First-principles data

ScBaSiF in P4/nmm, no. 129 was studied in HSE06 hybrid DFT, where its theoretical band gap equals 1.38 eV.
Cu4CoNb in F-43m, no. 216 (biaxially strained by +1.5% in the (001) plane) was studied in HSEsol, where its energy relative to the unstrained cell equals 5.509 meV/atom and its mean in-plane stress, positive in tension equals 4.795 GPa.
Within DFT-LDA, 3R-Ta2CS2 in R-3m is found to have a density of states within about 0.2 eV of the Fermi level of 0.281 states/eV per atom.
In experiments on CoFe2Si (Fm-3m), a = 5.64 Å (295 K, powder XRD with Si standard). Within DFT (PBEsol), CoFe2Si in Fm-3m is found to have a lattice constant a of 5.515 Å, a density of 7.870 g/cm³ and a mean distance to the nearest neighbour of 2.388 Å.